LaCu₂InO₄ (P3̄m1), +3% isotropic strain within the (0001) plane by SevenNet-0 (machine-learned potential) → cell volume per atom 17.1 Å³ per atom
ZrSnPt3Se10 (P3m1), at 6 GPa by LDA → cell volume per atom 19.5 Å³ per atom
ZnCd₂C₃N₆ (C2/m) by PBEsol → mean electronic dielectric constant ε_∞ 4.764, static refractive index n(0) averaged over directions 2.183
LaInSb2Te6 (Imm2) by PBEsol → calculated band gap E_g 0.00 eV
Zr4PtGa (I422) by LDA → formation enthalpy -0.64 eV atom⁻¹
ordered SrTa₀.₅Nb₀.₅F₇ (Pm) by PBEsol → cell volume per atom 13.1 Å³ per atom
MnCo₄Pd (P2/m) by N12 → formation enthalpy 0.10 eV atom⁻¹
Al₂O₃ (R3m), -1.5% isotropic strain within the (0001) plane by PET-MAD-S 1.6 (machine-learned potential) → cell volume per atom 8.8 Å³ per atom; vs expt.: unstrained Al2O3 (R-3c): volume 8.50 Å³/atom (diffraction)
Tl₃H₂F (Immm), under an applied pressure of 1.5 GPa by CHGNet 0.3.0 (machine-learned potential) → cell volume per atom 17.9 Å³ per atom
NaK₂AgO₂ (I4/mmm) by PBEsol+D3 → electron band mass 0.92 m₀
PdPt (C2/m) by r²SCAN → calculated band gap E_g 0.00 eV
Na₂LiAu₃C₆ (R32) by WC (remark: doubtful: it includes the strain energy of another functional's geometry) → ΔE_mix vs. P6̄m2 LiAuC₂ and P6̄m2 NaAuC₂ 3.276 meV atom⁻¹